Experimentally, MnLi2SiO4 (Pmn21) has a volume of 10.52 Å³/atom (295 K, diffraction). With r2SCAN, we obtain for βII-MnLi2SiO4 a volume per atom of 10 Å^3/atom.

With r²SCAN+U+rVV10, we obtain for Fe2Tl3Br2Cl7 in C2/m a volumetric mass density of 5.22 g cm⁻³ and an energy relative to the most stable decomposition products of 23 meV atom⁻¹.

Calculations on CuLi2O2 in Immm with constrained RPA (on PBEsol's bands without spin) yield a U_cRPA (frontier d bands) of 3.4 eV, a cRPA U/W ratio of the frontier d bands of 3.00 and a ratio of the intersite electron-transfer energy cost to the hopping-induced orbital broadening of 4.13.

With r2SCAN, we obtain for CoNaK2I6 in Fm-3m (no spin) a volumetric mass density of 4.08 g cm⁻³ and an atomisation energy per atom of 2.43 eV/atom.

Calculations on Al2O2ClF in P21/m with r2SCAN yield a magnetic moment per atom of 0.0 Bohr magnetons per atom.

Calculations on BeNi3Sc3Si2 in P-62m with r2SCAN yield a modulus of rigidity of 76 GPa and a Young's modulus E of 192 GPa.

With PBE, we obtain for CoV3B2 in Amm2 a formation energy per atom of -0.6 eV/atom.

Calculations on BiAg2TeI3 in Pm with r²SCAN+D4 yield a volumetric mass density of 6.24 g cm⁻³ and an energy relative to the most stable decomposition products of 12 meV atom⁻¹.